DFT results

Formula, Space group, Case, lab value, Theory, Remark, Result
HfSeTe, No. 164, -, -, PBE+D3(BJ), -, cell volume per atom 26.6 Å³/atom
Al2GeGa5, No. 156, -, -, r2SCAN, -, ΔHf 0.17 eV/atom
GeSi5C5Sn, No. 156, (0001) in-plane biaxial strain of -0.5%, -, PET-OMat-S (machine-learned potential), -, energy relative to the unstrained structure 0.590 meV/atom; mean biaxial stress (tension positive) -1.423 GPa
SiSn, No. 160, -, -, rSCAN, -, calculated band-gap energy 0.00 eV
GaAlNAs, No. 25, -, -, PBEsol, -, lattice constant a 3.497 angstrom; lattice parameter b 3.627 angstrom; unit-cell parameter c 5.050 angstrom; volumetric mass density 4.814 g/cc; mean nearest-neighbour distance 2.091 angstrom; shortest center-to-vertex distance in the As coordination polyhedron 2.366 angstrom
NbTa3P4, No. 6, -, -, LDA, -, average DOS within approximately ±0.2 eV of the Fermi level 0.399 states/eV per atom
InGaNAs, P3m1, -, -, PET-OMat-S (machine-learned potential), -, cell volume per atom 19.5 Å³/atom
BiSbO2S2, No. 65, -, -, MACE-MPA-0 (machine-learned potential), -, cell volume per atom 19.7 Å³/atom
Ta2MoHg, No. 225, -, -, PBEsol, -, cell volume per atom 17.4 Å³/atom
lonsdaleite elemental silicon, -, -, "Si (Fd-3m): Vickers hardness 11.7 GPa (175 g load), longitudinal speed of sound 8.99 km/s (single crystal), transverse speed of sound 5.41 km/s; Si (diamond, Fd-3m): Poisson's ratio 0.22 (single crystal)", vdW-DF-cx, -, second-order elastic constant C33 205.6 GPa; second-order elastic constant C44 44.56 GPa; Hill-averaged Poisson ratio 0.234; estimated Vickers hardness (empirical correlation) 8.696 GPa; aggregate compressional wave velocity VP 8.564 km s⁻¹; transverse elastic wave velocity in the polycrystal 5.049 km s⁻¹
silicon(IV) oxide, No. 181, uniaxial [1-100] strain of +2.4%, "unstrained SiO2 (high quartz (hexagonal, called α in source), P6222): density 2.533 g/cm³ (high-temperature form); unstrained SiO2 (β-quartz, P6222): a = 5.02, c = 5.48 Å (single crystal, high-temperature phase, stable above 573 C)", PBE, -, lattice constant a 5.196 angstrom; unit-cell parameter c 5.517 angstrom; volumetric mass density 2.352 g/cc; mean nearest-neighbour distance 1.625 angstrom; shortest center-to-vertex distance in the O coordination polyhedron 1.622 angstrom; longest O bond length in the first coordination shell 1.628 angstrom
TaSiCSn, Pmm2, -, -, PBE, -, lattice constant a 2.996 angstrom; lattice parameter b 3.101 angstrom; unit-cell parameter c 7.346 angstrom; volumetric mass density 8.266 g/cc; mean nearest-neighbour distance 2.145 angstrom; shortest center-to-vertex distance in the Ta coordination polyhedron 2.706 angstrom
WNb2VO8, No. 6, -, -, LDA+U, -, average DOS within approximately ±0.4 eV of the Fermi level 0.374 states/eV per atom; spin polarization near the Fermi level 8.01 %; largest single-site spin moment (m_max) 1.736 Bohr magnetons
Ag2CuIn, No. 156, P = 4 GPa, -, r2SCAN, -, cell volume per atom 17.0 Å³/atom
potassium metaplumbate, No. 63, -, -, SevenNet-0 (machine-learned potential), -, ΔHf -1.27 eV/atom
ScNbCS, No. 160, "-2.4% [0001] uniaxial strain, lateral dimensions fixed", -, PBEsol, -, average DOS within approximately ±0.2 eV of the Fermi level 0.299 states/eV per atom; Fermi-surface average of vF 3.527 10⁵ m/s; energy relative to the unstrained structure 8.093 meV/atom; longitudinal stress in uniaxial tension (+) or compression (−) -7.120 GPa
HfZr2Ti2N5, No. 139, (110) in-plane biaxial strain of +2.4%, -, PBE, -, perpendicular strain ε⊥ along the (110) normal -0.951 %
Co3Pd, P4/mmm, -, -, PET-OMat-S (machine-learned potential), -, ΔHf 0.05 eV/atom
HfTa3C4, No. 221, in the unit cell of Ta3NbC4, -, revPBE, -, average DOS within approximately ±0.2 eV of the Fermi level 0.279 states/eV per atom
Cd3SSe2, No. 156, -, -, PBEsol, -, ΔHf -0.57 eV/atom
Bi2FeAlO6, No. 146, uniaxial [0001] strain of -0.5%, -, PBEsol, not the ground state, net magnetic moment μ 0.50 μ_B/atom
Li2TaNbO6, No. 107, "(001) plane strained biaxially by +1.5%, remaining dimensions unchanged", -, MS2, -, calculated lowest direct bandgap 2.015 eV
TiNbAlC, No. 164, -, -, optB88-vdW, -, average DOS within approximately ±0.4 eV of the Fermi level 0.359 states/eV per atom
rock-salt niobium(III) nitride, -, -, volume 10.50 Å³/atom (diffraction), LDA, -, cell volume per atom 10.2 Å³/atom
Cd2SeTe, P3m1, -, -, HSE06, -, calculated lowest direct bandgap 1.037 eV
HfSSe, P3m1, P3m1 order with 25% unlike pairs, -, r2SCAN+D3(BJ), -, calculated band-gap energy 0.68 eV
Zn2PI, No. 8, -, -, PBE, -, ΔHf -0.20 eV/atom
ZrSiC2, No. 123, -, -, PW91, -, ΔHf 0.23 eV/atom
moly disulfide, -, 2D sheet, -, r2SCAN, -, in-plane ⟨Y2D⟩ 131.7 N/m
CuPt-ordered Ga2PAs, No. 160, -, "GaP0.5As0.5 (alloy, F-43m): smallest direct gap 2.04 eV (polycrystal, 1e+17 carriers per cm³, 300 K, electroreflectance)", AM05, -, calculated lowest direct bandgap 0.918 eV
hexagonal lutetium sesquioxide, -, -, Lu2O3 (Ia-3): formation enthalpy -1878.2 kJ/mol (298.15 K), PBE, -, ΔHf -3.44 eV/atom
red copper oxide, No. 224, uniaxial [110] strain of +1%, "unstrained Cu2O (cuprite, Pn-3m): band gap 2.0 eV", PBEsol, -, calculated band-gap energy 0.52 eV